First-principles data

Calculations on Lu$_5$Sn$_3$ (P6$_3$/mcm, no. 193) with MACE-MPA-0 (a learned potential that was trained on PBE), at its own relaxed structure and not DFT's yield a formation energy per atom of -0.68 eV atom⁻¹.
With vdW-DF-cx, we obtain for bertrandite Be$_4$H$_2$O$_9$Si$_2$ an incompressibility of 67 GPa. Measurements on it find a bulk modulus of 72 GPa (bertrandite, high-pressure X-ray diffraction).